First-principles data

r²SCAN predicts that orthorhombic Be1 Na2 Se2 [Ibam, #72] has a calculated least direct gap of 3.64 eV. HSE06 gives monoclinic Br2 Cs1 F1 Hg1 [P21/m, #11] a calculated least direct gap of 3.21 eV, a calculated band gap with spin-orbit coupling of 3.16 eV and a calculated least direct gap with spin-orbit coupling of 3.16 eV. HSE06 gives triclinic C21H24O11 [P1, #1] a calculated least direct gap of 4.45 eV and a calculated band gap with spin-orbit coupling of 4.45 eV. HSE06 gives rhombohedral Cl6 Li2 W1 [R-3, #148] a calculated least direct gap of 1.44 eV. HSE06 gives monoclinic Ho1 Na3 Nd2 Se6 [C2/m, #12] (remark: 4f levels left out) a calculated least direct gap of 2.96 eV. HSE06 gives monoclinic Br4 Ga1 K2 Tl1 [P2/m, #10] a calculated least direct gap of 3.90 eV, a calculated band gap with spin-orbit coupling of 3.79 eV and a calculated least direct gap with spin-orbit coupling of 3.79 eV. GW (G0W0 from r2SCAN) gives rhombohedral CaZrO3 (calcium zirconium trioxide) [R3c, #161] a calculated least direct gap of 6.83 eV, a quasiparticle weight at valence top of 0.77, a quasiparticle weight at conduction bottom of 0.82, a calculated band gap with spin-orbit coupling of 6.70 eV and a calculated least direct gap with spin-orbit coupling of 6.79 eV. HSE06 gives orthorhombic Ag1 Ba1 Tb1 Te3 [Cmcm, #63] (remark: 4f levels left out) a calculated least direct gap of 1.62 eV, a calculated band gap with spin-orbit coupling of 1.07 eV and a calculated least direct gap with spin-orbit coupling of 1.43 eV. HSE06 gives rhombohedral Ba2 Nb1 S6 Sc1 [R-3m, #166] a calculated least direct gap of 0.61 eV, a calculated band gap with spin-orbit coupling of 0.61 eV and a calculated least direct gap with spin-orbit coupling of 0.61 eV. HSE06 gives triclinic C14H18O6 [P-1, #2] a calculated least direct gap of 4.27 eV and a calculated band gap with spin-orbit coupling of 4.25 eV. HSE06 predicts that monoclinic Br8 In2 Pb3 [C2/m, #12] has a calculated least direct gap of 2.92 eV, a calculated band gap with spin-orbit coupling of 2.47 eV and a calculated least direct gap with spin-orbit coupling of 2.47 eV. HSE06 gives BaGa2As2 [P21/c] a calculated least direct gap of 1.85 eV and a calculated band gap with spin-orbit coupling of 1.73 eV. HSE06 predicts that tetragonal As1 Cu2 Na1 Se4 [I-42m, #121] has a calculated least direct gap of 1.25 eV and a calculated band gap with spin-orbit coupling of 1.22 eV. HSE06 gives Li2PtTeO6 [Pnn2] a calculated least direct gap of 3.49 eV, a calculated band gap with spin-orbit coupling of 3.50 eV and a calculated least direct gap with spin-orbit coupling of 3.50 eV. HSE06 predicts that monoclinic Ba2 In1 O1 Sb1 [P21/m, #11] has a calculated least direct gap of 0.68 eV, a calculated band gap with spin-orbit coupling of 0.52 eV and a calculated least direct gap with spin-orbit coupling of 0.66 eV. HSE06 gives tetragonal CuInSe2 (copper indium selenide) [I-42m, #121] a calculated least direct gap of 2.38 eV and a calculated band gap with spin-orbit coupling of 2.10 eV. As measured, CuInSe2 (chalcopyrite, I-42d) has a band gap of 1.04 eV (single crystal, 300 K, spectroscopic ellipsometry) and a band gap of 1.0 eV (298 K). HSE06 gives monoclinic Li3 Mg2 O6 Ta1 [C2/m, #12] a calculated least direct gap of 6.12 eV, a calculated band gap with spin-orbit coupling of 5.95 eV and a calculated least direct gap with spin-orbit coupling of 6.10 eV. HSE06 predicts that orthorhombic Cu1 La1 N4 Zr2 [Cmcm, #63] has a calculated least direct gap of 0.92 eV and a calculated band gap with spin-orbit coupling of 0.88 eV. HSE06 gives trigonal Br6 Mn1 Tc1 [P-31m, #162] a calculated least direct gap of 2.28 eV. HSE06 gives K2Ce2NpS6 [C2/m] a calculated least direct gap of 2.36 eV. r²SCAN predicts that orthorhombic Ba1 H2 Se1 Sr1 [Cmcm, #63] has a calculated least direct gap of 2.94 eV. HSE06 predicts that Rb3LaPu2O9 [P3m1] has a calculated least direct gap of 2.87 eV. HSE06 gives Rb2ZnAsH [P21/m] a calculated least direct gap of 2.40 eV and a calculated band gap with spin-orbit coupling of 2.32 eV. HSE06 predicts that cubic OsSe2 (osmium diselenide) [Pa-3, #205] has a calculated least direct gap of 0.64 eV, a calculated band gap with spin-orbit coupling of 0.35 eV and a calculated least direct gap with spin-orbit coupling of 0.35 eV. HSE06 predicts that anorthite (CaAl2Si2O8) [P-1] has a calculated least direct gap of 6.72 eV and a calculated band gap with spin-orbit coupling of 6.72 eV. HSE06 gives tetragonal Ca1 Cl2 I2 K2 [I4/mmm, #139] a calculated least direct gap of 5.10 eV, a calculated band gap with spin-orbit coupling of 4.77 eV and a calculated least direct gap with spin-orbit coupling of 4.77 eV. HSE06 gives tetragonal Ag1 Hg1 I4 Li1 [I-4, #82] a calculated least direct gap of 2.64 eV, a calculated band gap with spin-orbit coupling of 2.33 eV and a calculated least direct gap with spin-orbit coupling of 2.33 eV. r2SCAN+rVV10 gives tetragonal ZnIn2Se4 (zinc indium selenide) [P-42m, #111] a calculated least direct gap of 1.39 eV. When ZnIn2Se4 (alloy, I-42m) is measured, the smallest direct gap is 1.82 eV. r²SCAN predicts that monoclinic Ca1 F2 K1 Mg5 Na1 O22 Si8 [C2, #5] has a calculated least direct gap of 5.58 eV. HSE06 predicts that cubic Cs2SiF6 (cesium silicofluoride) [Fm-3m, #225] has a calculated least direct gap of 9.33 eV and a calculated band gap with spin-orbit coupling of 9.32 eV. r²SCAN gives monoclinic Cd1 O6 Pb2 U1 [P21/c, #14] a calculated least direct gap of 1.91 eV and a calculated band gap with spin-orbit coupling of 1.69 eV. HSE06 predicts that monoclinic Pa1 Rb2 S6 Sb2 [C2/m, #12] has a calculated least direct gap of 2.07 eV.